DFT (PBE) run on Hg2SeTe (R3m) finished: V/N = 34.0 Å³ per atom
PBEsol0 run on ZB gallium monoarsenide finished: computed Eg^dir = 1.735 eV; vs measured: band gap = 1.42 eV (sphalerite, 298 K)
r²SCAN0 run on trigonal ZrSiC2 (P3m1) finished: computed Eg^dir = 2.837 eV
r2SCAN meta-GGA run on trigonal Al3AsSb2 (P3m1) finished: computed band gap = 0.83 eV
DFT (PBE) run on Li2CuTeS3I (Cm) finished: bulk modulus B0 = 27 GPa
MACE-MPA-0 (machine-learned potential) run on tetragonal Mo9PtNiCu (P4mm), ε_biax = +2.4% in the (001) plane, all other strains zero finished: E_strain = 25.18 meV per atom, mean in-plane normal stress in the tension-positive convention = 10.55 GPa
r²SCAN+rVV10 run on Rb2NaAgTi2O6 (C2), +6.75% shear strain between [001] and [010] finished: CBM effective mass = 1.01 m0
DFT-LDA run on CaF2-type cobalt disilicide finished: average DOS within approximately ±0.2 eV of the Fermi level = 0.339 states/eV per atom, average band velocity magnitude at EF = 7.571 10⁵ m/s
r2SCAN meta-GGA run on hexagonal Sc2CO (P-6m2) finished: average DOS within approximately ±0.2 eV of the Fermi level = 0.036 states/eV per atom
DFT (PBE) run on monoclinic Li2ScSbS4 (C2/m) finished: mh* (harmonic average over directions) = 0.598 m0
MACE-MPA-0+D3(BJ) (machine-learned potential) run on anti-Ruddlesden–Popper Ca4Bi2O, -1.5% [001] uniaxial strain finished: E_strain = 1.219 meV per atom, uniaxial stress (tension positive) = -0.988 GPa
DFT-LDA run on hcp titanium, (0001) plane strained biaxially by +0.8% finished: V/N = 16.4 Å³ per atom; vs measured: unstrained Ti (P63/mmc): volume = 17.64 Å³/atom (diffraction)
HSE06@PBE run on tetragonal Ba2ZrSnO6 (P4/mmm), P = 6 GPa finished: computed band gap = 5.11 eV; vs measured: BaZr0.5Sn0.5O3 (alloy, Pm-3m) at ambient pressure: band gap = 4.2 eV (UV-vis diffuse reflectance at room temperature)
DFT (PBEsol) run on Cu3Au-type Ag3Au (remark: doubtful) finished: average band velocity magnitude at EF = 10.47 10⁵ m/s
SevenNet-l3i5+D3(BJ) (machine-learned potential) run on orthorhombic Ba3HfTi2O9 (Amm2), -1.2% [001] uniaxial strain finished: V/N = 13.6 Å³ per atom
HSE06@PBE run on orthorhombic ordered Hf0.25Zr0.75O2 (Cmmm), using the HfSn3O8 cell parameters finished: computed Eg^dir = 5.749 eV